Calculated properties

L12 Ni3Mn in Pm-3m, No. 221 (+1% uniaxial strain along [110]) was studied in rVV10+SOC, where its computed band gap equals 0.0 eV. As measured, unstrained Ni3Mn (ordered fcc, Pm-3m) has a band gap of 0 eV (metallic, no gap).
CaCdYZn in P4mm (on the lattice of CaMgYZn) was studied in SOGGA, where its computed band gap equals 0.0 eV.
Within optB88-vdW, hexagonal pentacopper silicide in P-62m, No. 189 (-3% uniaxial strain along [11-20]) is found to have a computed band gap of 0.0 eV.
Within HSEsol, orthorhombic Zr2CaTeO8 in Cmmm, No. 65 (+3% biaxial strain in the (001) plane, other dimensions held) is found to have a computed band gap of 3.6 eV.
Within rev-vdW-DF2, 3R-MoSSe in R3m is found to have a computed band gap of 0.8 eV. When MoSSe (Janus 1H monolayer, P3m1) is measured, the optical gap is 1.75 eV (monolayer, 77 K, photoluminescence).
rhombohedral CdCu2Sr in R-3m, No. 166 was studied in HSE06, where its computed band gap equals 0.0 eV.
Within rVV10, trigonal InHgNaBr6 in P312, No. 149 is found to have a computed band gap of 1.7 eV.
Within N12-SX, monoclinic NbTaIn2O8 in P2, No. 3 (-1.5% biaxial strain in the (010) plane) is found to have a computed band gap of 5.2 eV.
monoclinic In2Na2TeSe3 in C2, No. 5 (on the lattice of Ag2In2TeSe3) was studied in SCAN+rVV10, where its computed band gap equals 1.9 eV.
B2AsN in P-4m2 (+1.5% biaxial strain in the (001) plane, other dimensions held) was studied in LDA, where its computed band gap equals 0.0 eV.
trigonal LaLiTe2 in P3m1, No. 156 was studied in DD-r²SCANH, where its computed band gap equals 2.6 eV.
MgCd3Te3S in Cm was studied in r²SCAN+D3(BJ)-ATM, where its computed band gap equals 1.5 eV.
Within r²SCAN+rVV10, NiRhAl2 in R3m is found to have a computed band gap of 0.0 eV.
Within DD-r²SCANH, monoclinic zirconium molybdate in C2/m, No. 12 (+3.38% shear strain between [100] and [010]) is found to have a computed band gap of 5.3 eV.
Within HSE06, Si7C in I-42m (at 7.5 GPa) is found to have a computed band gap of 0.9 eV.
cubic NiIrW6 in Pm-3, No. 200 (on the lattice of Nb6IrNi) was studied in PBEsol, where its computed band gap equals 0.0 eV.
Within SOGGA, tetragonal IrSr2H5 in I4mm, No. 107 is found to have a computed band gap of 0.6 eV.
Hg3ZnS3Te in Pm (on the lattice of Cd3ZnS3Te) was studied in PBEsol, where its computed band gap equals 0.0 eV.
Within LDA, BaMgS2O8 in R-3 is found to have a computed band gap of 6.0 eV.
cubic AgPtMg2 in Fm-3m, No. 225 was studied in BEEF-vdW, where its computed band gap equals 0.0 eV.
Within HSE06, Li5Ga4 in P-3m1 is found to have a computed band gap of 0.0 eV.
rhombohedral ZrTl3Y3Te8 in R-3m, No. 166 was studied in HSE06, where its computed band gap equals 0.7 eV.
Hf2ZrS6 in Cm was studied in optB88-vdW, where its computed band gap equals 1.0 eV.
Within HSE06, tetragonal Pd4PtNiMg6 in I4/mmm, No. 139 (+0.8% uniaxial strain along [001]) is found to have a computed band gap of 0.0 eV.
monoclinic Zr2SSe2Te in Cm, No. 8 (-1.5% uniaxial strain along [010]) was studied in rev-vdW-DF2, where its computed band gap equals 0.0 eV.
Sc3In3GaN7 in R3m (-1% biaxial strain in the (0001) plane) was studied in PBEsol, where its computed band gap equals 0.5 eV.
SrSbH in R3m was studied in HSE06, where its computed band gap equals 0.9 eV.
YVOSe2 in C2/m (at 2.5 GPa) was studied in PBEsol+SOC, where its computed band gap equals 0.0 eV.
Within r²SCAN+rVV10, cubic MnBa2TeO6 in Fm-3m, No. 225 (-0.75% biaxial strain in the (001) plane) (remark: not the ground state) is found to have a computed band gap of 0.9 eV.
Within HISS, rhombohedral platinum monosulfide in R3m, No. 160 is found to have a computed band gap of 0.0 eV. In the lab, PtS (P42/mmc) shows an optical gap of 0.8 eV (300 K, direct).
Within optPBE-vdW, 4H-zinc sulphide (at 2.5 GPa) is found to have a computed band gap of 2.1 eV. Experiment gives ZnS (4H, P63mc) at ambient pressure a band gap of 3.85 eV.
Within DSH+SOC, Pb2GeO4 in P1 is found to have a computed band gap of 3.0 eV.